Co2 Ni1 Sn1 (P4/mmm, #123), on the lattice of Pd2NiSn by PBEsol+SOC → net spin moment 0.59 μ_B/atom
Ba1 O5 Sr1 Y2 (P-1, #2), -1.5% biaxial strain in the (001) plane by DFT-HSE06 → calculated smallest valence-to-conduction band gap at the same k-point 4.686 eV
Hf3TiFe2 (Amm2) by DFT-PBEsol → average volume per atom 16.3 A^3/atom
Br2 Mo1 O1 (C2/m, #12), +3.6% biaxial strain in the (100) plane by r2SCAN+rVV10 → cell parameter a 13.48 Å, b lattice parameter 3.902 Å, c-axis length 7.067 Å, density ρ 5.056 g/cm³, mean distance to the closest neighbouring atom 2.272 Å, shortest bond length from O to its first coordination sphere 1.951 Å
Cu8SnGe (P422), +0.5% uniaxial strain along [110] by DFT-r2SCAN → mean lateral strain ε<sub>lat</sub> -0.168 %
C<sub>20</sub>H<sub>8</sub>N<sub>2</sub>S<sub>4</sub> (P2<sub>1</sub>, #4), at 3 GPa by rVV10 → average volume per atom 10.4 A^3/atom; vs experimental value: C20H8N2S4 (P21) at ambient pressure: volume = 12.16 Å³/atom (298 K, diffraction)
Sr6IrO (P-31m), +1.6% uniaxial strain along [0001], other dimensions held by vdW-DF3-opt2 → density of states N(E) averaged over approximately E<sub>F</sub> ± 0.2 eV 0.674 states/eV per atom
ordered Sc<sub>3</sub>P<sub>2</sub>Se<sub>0.5</sub>S<sub>0.5</sub> (C2, #5), on the lattice of Sc6As4SeS by WC → density of states N(E) averaged over approximately E<sub>F</sub> ± 0.4 eV 0.344 states/eV per atom
Al2 Cu1 (P-3m1, #164) by DFT-r2SCAN → density of states N(E) averaged over approximately E<sub>F</sub> ± 0.2 eV 0.296 states/eV per atom
Mo1 O6 Ta1 Ti1 (P-31c, #163), +3% uniaxial strain along [11-20] by SevenNet-0 (machine-learned potential) → average volume per atom 11.8 A^3/atom
Na2 Pb1 Se4 Si1 (I-42m, #121) by DFT-HSE06 → density ρ 4.544 g/cm³, mean distance to the closest neighbouring atom 2.525 Å, cell parameter a 7.630 Å, c-axis length 7.496 Å, mean Pb-site bond distance (CN = 18) 3.825 Å
RuCu2Al3 (P-3m1) by PET-OMat-S (machine-learned potential) → elastic stiffness c44 37.21 GPa, Poisson's ratio from the Hill-averaged bulk and shear moduli 0.348, polycrystalline longitudinal sound velocity 5.701 km s⁻¹, speed of sound (shear waves, polycrystal) 2.754 km s⁻¹, elastic Debye temperature θ<sub>D</sub> 388.6 K